First-principles data

Compound & Symmetry & System & Method & Remark & Result & experiment \\
\hline
CoPtCu & #156 & - & revPBE & - & net magnetic moment 0.64 μB/atom & - \\
AgO4I & #121 & -0.5% (001) biaxial strain & vdW-DF-C09 & - & energy relative to the unstrained cell 0.216 meV/atom; mean in-plane stress, positive in tension -0.457 GPa & - \\
HfSeTe & - & sheet, +3% biaxial strain in its plane & r2SCAN & doubtful & ionization energy 5.29 eV & - \\
beta-trilithium phosphate & #31 & +0.75% (100) biaxial strain & HSE06@PBE & - & calculated band gap 7.63 eV & unstrained Li3PO4 (Pnma): optical gap 8.16 eV (single crystal, 293 K, optical absorption edge at K = 100 cm-1) \\
ZnMnSeS & #156 & +0.8% (0001) biaxial strain & PBE & - & lattice constant a 4.042 Å; lattice constant c 26.19 Å; density 4.146 g/cm³; mean distance to the nearest neighbour 2.443 Å; shortest distance from Zn to its first shell of neighbours 2.364 Å; longest distance from Zn to its first shell of neighbours 2.485 Å & - \\
BN & P-6m2 & +3% biaxial strain in the (0001) plane, other dimensions held & optB88-vdW & - & lowest optical phonon at the zone centre (negative if imaginary) 64.30 cm⁻¹ & - \\
Ba2HfNbO6 & #123 & - & PBE & - & volume 14.5 Å³/atom & - \\
spinel zinc indate & #227 & uniaxial strain ε = +1% along [110] & PBEsol & doubtful & hole mass (harmonic mean over directions) 1.579 m_e & - \\
Ge3Si3N8 & #9 & under 10 GPa & r2SCAN & - & longest distance from Si to its first shell of neighbours 1.741 Å; change in volume -4.332 % & - \\
L12 NbCo3 & #221 & - & PBE & without LO-TO splitting & highest zone-center phonon frequency 255 cm-1 & - \\
silver nitrite & #44 & uniaxial strain ε = +1.2% along [100] & rev-vdW-DF2 & - & calculated smallest direct gap 1.619 eV & - \\
AlB2-type YB2 & P6/mmm & +1.6% biaxial strain in the (0001) plane & WC & - & density of states within about 0.2 eV of the Fermi level 0.320 states/eV per atom; mean Fermi velocity 6.020 10⁵ m/s & - \\
TaSi5C6 & #156 & +2% (0001) biaxial strain & PET-OMat-S (machine-learned potential) & - & volume 11.5 Å³/atom & - \\
ScB5N6 & #156 & - & PBE & - & mean electron effective mass 1.93 m_e & - \\
α-titanium monoxide & #12 & - & revTPSS & doubtful & density of states within about 0.2 eV of the Fermi level 0.282 states/eV per atom & - \\
Li2HgPb & #194 & - & PET-OMat-S (machine-learned potential) & - & formation energy -0.18 eV/atom & - \\